First-principles data

[Boltzmann equation in PET-OMat, on a structure that the potential relaxed and DFT didn't] Sm2CuAsSe2 in R3m, temperature: 300: mean lattice thermal conductivity at 300 K by the Boltzmann equation in a learned potential = 2.68 W/(m K), lattice thermal conductivity in its best direction at 300 K by the Boltzmann equation in a learned potential = 3.12 W/(m K), lattice thermal conductivity in its worst direction at 300 K by the Boltzmann equation in a learned potential = 1.80 W/(m K), ratio of the best direction's lattice thermal conductivity to the worst's at 300 K by the Boltzmann equation in a learned potential = 1.73, mean lattice thermal conductivity with one isotope of each element at 300 K by the Boltzmann equation in a learned potential = 2.70 W/(m K), mean width of the phonons, as a share of their frequency, at 300 K by the Boltzmann equation in a learned potential = 3.4 %
[Boltzmann equation in PET-OMAD, on a structure that the potential relaxed and DFT didn't] Ba2OsN4 in C2/m, temperature: 300: mean lattice thermal conductivity at 300 K by the Boltzmann equation in a learned potential = 1.90 W/(m K), lattice thermal conductivity in its best direction at 300 K by the Boltzmann equation in a learned potential = 2.15 W/(m K), lattice thermal conductivity in its worst direction at 300 K by the Boltzmann equation in a learned potential = 1.49 W/(m K), ratio of the best direction's lattice thermal conductivity to the worst's at 300 K by the Boltzmann equation in a learned potential = 1.44, mean lattice thermal conductivity with one isotope of each element at 300 K by the Boltzmann equation in a learned potential = 1.90 W/(m K), mean width of the phonons, as a share of their frequency, at 300 K by the Boltzmann equation in a learned potential = 2.5 %
[Boltzmann equation in PET-MAD, on a structure that the potential relaxed and DFT didn't] Tl2Cu2TiSe4 in P4_2/mcm, temperature: 300: mean lattice thermal conductivity at 300 K by the Boltzmann equation in a learned potential = 0.45 W/(m K), lattice thermal conductivity in its best direction at 300 K by the Boltzmann equation in a learned potential = 0.57 W/(m K), lattice thermal conductivity in its worst direction at 300 K by the Boltzmann equation in a learned potential = 0.21 W/(m K), ratio of the best direction's lattice thermal conductivity to the worst's at 300 K by the Boltzmann equation in a learned potential = 2.72, mean lattice thermal conductivity with one isotope of each element at 300 K by the Boltzmann equation in a learned potential = 0.45 W/(m K), mean width of the phonons, as a share of their frequency, at 300 K by the Boltzmann equation in a learned potential = 7.1 %
[Boltzmann equation in PET-OMAD, on a structure that the potential relaxed and DFT didn't] TlP2N3F2 in Fdd2, temperature: 300: mean lattice thermal conductivity at 300 K by the Boltzmann equation in a learned potential = 1.75 W/(m K), lattice thermal conductivity in its best direction at 300 K by the Boltzmann equation in a learned potential = 2.10 W/(m K), lattice thermal conductivity in its worst direction at 300 K by the Boltzmann equation in a learned potential = 1.45 W/(m K), ratio of the best direction's lattice thermal conductivity to the worst's at 300 K by the Boltzmann equation in a learned potential = 1.44, mean lattice thermal conductivity with one isotope of each element at 300 K by the Boltzmann equation in a learned potential = 1.75 W/(m K), mean width of the phonons, as a share of their frequency, at 300 K by the Boltzmann equation in a learned potential = 3.7 %
[Boltzmann equation in PET-MAD, on a structure that the potential relaxed and DFT didn't] hafnium triselenide (HfSe3) in P2_1/m, temperature: 300: mean lattice thermal conductivity at 300 K by the Boltzmann equation in a learned potential = 3.60 W/(m K), lattice thermal conductivity in its best direction at 300 K by the Boltzmann equation in a learned potential = 7.13 W/(m K), lattice thermal conductivity in its worst direction at 300 K by the Boltzmann equation in a learned potential = 0.33 W/(m K), ratio of the best direction's lattice thermal conductivity to the worst's at 300 K by the Boltzmann equation in a learned potential = 21.56, mean lattice thermal conductivity with one isotope of each element at 300 K by the Boltzmann equation in a learned potential = 3.63 W/(m K), mean width of the phonons, as a share of their frequency, at 300 K by the Boltzmann equation in a learned potential = 3.0 %
[Boltzmann equation in PET-MAD, on a structure that the potential relaxed and DFT didn't] LiReN2 in P6_3/mmc, temperature: 300: mean lattice thermal conductivity at 300 K by the Boltzmann equation in a learned potential = 29.34 W/(m K), lattice thermal conductivity in its best direction at 300 K by the Boltzmann equation in a learned potential = 41.27 W/(m K), lattice thermal conductivity in its worst direction at 300 K by the Boltzmann equation in a learned potential = 5.48 W/(m K), ratio of the best direction's lattice thermal conductivity to the worst's at 300 K by the Boltzmann equation in a learned potential = 7.53, mean lattice thermal conductivity with one isotope of each element at 300 K by the Boltzmann equation in a learned potential = 29.88 W/(m K), mean width of the phonons, as a share of their frequency, at 300 K by the Boltzmann equation in a learned potential = 1.7 %
[Boltzmann equation in PET-MAD, on a structure that the potential relaxed and DFT didn't] Li2Th3As2O4 in P4/nmm, temperature: 300: mean lattice thermal conductivity at 300 K by the Boltzmann equation in a learned potential = 6.28 W/(m K), lattice thermal conductivity in its best direction at 300 K by the Boltzmann equation in a learned potential = 8.25 W/(m K), lattice thermal conductivity in its worst direction at 300 K by the Boltzmann equation in a learned potential = 2.35 W/(m K), ratio of the best direction's lattice thermal conductivity to the worst's at 300 K by the Boltzmann equation in a learned potential = 3.51, mean lattice thermal conductivity with one isotope of each element at 300 K by the Boltzmann equation in a learned potential = 6.43 W/(m K), mean width of the phonons, as a share of their frequency, at 300 K by the Boltzmann equation in a learned potential = 1.4 %
[Boltzmann equation in PET-MAD (on a structure that the potential relaxed and DFT didn't)] LaAuO2 in R-3m, temperature: 300: mean lattice thermal conductivity at 300 K by the Boltzmann equation in a learned potential = 9.80 W/(m K), lattice thermal conductivity in its best direction at 300 K by the Boltzmann equation in a learned potential = 11.40 W/(m K), lattice thermal conductivity in its worst direction at 300 K by the Boltzmann equation in a learned potential = 9.10 W/(m K), ratio of the best direction's lattice thermal conductivity to the worst's at 300 K by the Boltzmann equation in a learned potential = 1.25, mean lattice thermal conductivity with one isotope of each element at 300 K by the Boltzmann equation in a learned potential = 9.80 W/(m K), mean width of the phonons, as a share of their frequency, at 300 K by the Boltzmann equation in a learned potential = 2.5 %
[Boltzmann equation in PET-MAD, on a structure that the potential relaxed and DFT didn't] palladium diselenide (PdSe2) in P2_1/c, temperature: 300: mean lattice thermal conductivity at 300 K by the Boltzmann equation in a learned potential = 10.94 W/(m K), lattice thermal conductivity in its best direction at 300 K by the Boltzmann equation in a learned potential = 19.29 W/(m K), lattice thermal conductivity in its worst direction at 300 K by the Boltzmann equation in a learned potential = 1.09 W/(m K), ratio of the best direction's lattice thermal conductivity to the worst's at 300 K by the Boltzmann equation in a learned potential = 17.62, mean lattice thermal conductivity with one isotope of each element at 300 K by the Boltzmann equation in a learned potential = 11.38 W/(m K), mean width of the phonons, as a share of their frequency, at 300 K by the Boltzmann equation in a learned potential = 0.8 %; vs expt.: PdSe2 (Pbca): thermal conductivity 25.35 W/(m K) (nanostructure, 7.2 nm, in the basal plane, 295 K, micro-Raman thermometry)
[Boltzmann equation in PET-MAD, on a structure that the potential relaxed and DFT didn't] hexagonal diyttrium dioxide sulfide in P-3m1, temperature: 300: mean lattice thermal conductivity at 300 K by the Boltzmann equation in a learned potential = 13.89 W/(m K), lattice thermal conductivity in its best direction at 300 K by the Boltzmann equation in a learned potential = 15.43 W/(m K), lattice thermal conductivity in its worst direction at 300 K by the Boltzmann equation in a learned potential = 10.8 W/(m K), ratio of the best direction's lattice thermal conductivity to the worst's at 300 K by the Boltzmann equation in a learned potential = 1.43, mean lattice thermal conductivity with one isotope of each element at 300 K by the Boltzmann equation in a learned potential = 13.94 W/(m K), mean width of the phonons, as a share of their frequency, at 300 K by the Boltzmann equation in a learned potential = 1.2 %
[Boltzmann equation in PET-MAD, on a structure that the potential relaxed and DFT didn't] K3NaGe4 in Cmcm, temperature: 300: mean lattice thermal conductivity at 300 K by the Boltzmann equation in a learned potential = 0.44 W/(m K), lattice thermal conductivity in its best direction at 300 K by the Boltzmann equation in a learned potential = 0.54 W/(m K), lattice thermal conductivity in its worst direction at 300 K by the Boltzmann equation in a learned potential = 0.37 W/(m K), ratio of the best direction's lattice thermal conductivity to the worst's at 300 K by the Boltzmann equation in a learned potential = 1.46, mean lattice thermal conductivity with one isotope of each element at 300 K by the Boltzmann equation in a learned potential = 0.44 W/(m K), mean width of the phonons, as a share of their frequency, at 300 K by the Boltzmann equation in a learned potential = 5.6 %
[Boltzmann equation in PET-MAD, on a structure that the potential relaxed and DFT didn't] AgCu3TiS4 in P-43m, temperature: 300: mean lattice thermal conductivity at 300 K by the Boltzmann equation in a learned potential = 0.89 W/(m K), lattice thermal conductivity in its best direction at 300 K by the Boltzmann equation in a learned potential = 0.89 W/(m K), lattice thermal conductivity in its worst direction at 300 K by the Boltzmann equation in a learned potential = 0.89 W/(m K), ratio of the best direction's lattice thermal conductivity to the worst's at 300 K by the Boltzmann equation in a learned potential = 1.00, mean lattice thermal conductivity with one isotope of each element at 300 K by the Boltzmann equation in a learned potential = 0.89 W/(m K), mean width of the phonons, as a share of their frequency, at 300 K by the Boltzmann equation in a learned potential = 4.8 %
[Boltzmann equation in PET-OMAD, on a structure that the potential relaxed and DFT didn't] ScGaO3 in R3c, temperature: 300: mean lattice thermal conductivity at 300 K by the Boltzmann equation in a learned potential = 8.57 W/(m K), lattice thermal conductivity in its best direction at 300 K by the Boltzmann equation in a learned potential = 8.69 W/(m K), lattice thermal conductivity in its worst direction at 300 K by the Boltzmann equation in a learned potential = 8.51 W/(m K), ratio of the best direction's lattice thermal conductivity to the worst's at 300 K by the Boltzmann equation in a learned potential = 1.02, mean lattice thermal conductivity with one isotope of each element at 300 K by the Boltzmann equation in a learned potential = 8.60 W/(m K), mean width of the phonons, as a share of their frequency, at 300 K by the Boltzmann equation in a learned potential = 2.5 %
[Boltzmann equation in PET-MAD, on a structure that the potential relaxed and DFT didn't] SrMg2TeO6 in Cmcm, temperature: 300: mean lattice thermal conductivity at 300 K by the Boltzmann equation in a learned potential = 7.47 W/(m K), lattice thermal conductivity in its best direction at 300 K by the Boltzmann equation in a learned potential = 9.39 W/(m K), lattice thermal conductivity in its worst direction at 300 K by the Boltzmann equation in a learned potential = 4.89 W/(m K), ratio of the best direction's lattice thermal conductivity to the worst's at 300 K by the Boltzmann equation in a learned potential = 1.92, mean lattice thermal conductivity with one isotope of each element at 300 K by the Boltzmann equation in a learned potential = 7.60 W/(m K), mean width of the phonons, as a share of their frequency, at 300 K by the Boltzmann equation in a learned potential = 1.4 %
[Boltzmann equation in PET-MAD, on a structure that the potential relaxed and DFT didn't] Ba3OsON4 in I4cm, temperature: 300: mean lattice thermal conductivity at 300 K by the Boltzmann equation in a learned potential = 1.52 W/(m K), lattice thermal conductivity in its best direction at 300 K by the Boltzmann equation in a learned potential = 1.57 W/(m K), lattice thermal conductivity in its worst direction at 300 K by the Boltzmann equation in a learned potential = 1.43 W/(m K), ratio of the best direction's lattice thermal conductivity to the worst's at 300 K by the Boltzmann equation in a learned potential = 1.10, mean lattice thermal conductivity with one isotope of each element at 300 K by the Boltzmann equation in a learned potential = 1.53 W/(m K), mean width of the phonons, as a share of their frequency, at 300 K by the Boltzmann equation in a learned potential = 5.8 %
[Boltzmann equation in PET-MAD (on a structure that the potential relaxed and DFT didn't)] P2-NaCoO2 in P63/mmc, temperature: 300: mean lattice thermal conductivity at 300 K by the Boltzmann equation in a learned potential = 37.50 W/(m K), lattice thermal conductivity in its best direction at 300 K by the Boltzmann equation in a learned potential = 51.10 W/(m K), lattice thermal conductivity in its worst direction at 300 K by the Boltzmann equation in a learned potential = 10.5 W/(m K), ratio of the best direction's lattice thermal conductivity to the worst's at 300 K by the Boltzmann equation in a learned potential = 4.86, mean lattice thermal conductivity with one isotope of each element at 300 K by the Boltzmann equation in a learned potential = 37.60 W/(m K), mean width of the phonons, as a share of their frequency, at 300 K by the Boltzmann equation in a learned potential = 0.8 %; vs expt.: NaCoO2 (R-3m): thermal conductivity 37 W/(m K) (in the basal plane, 300 K)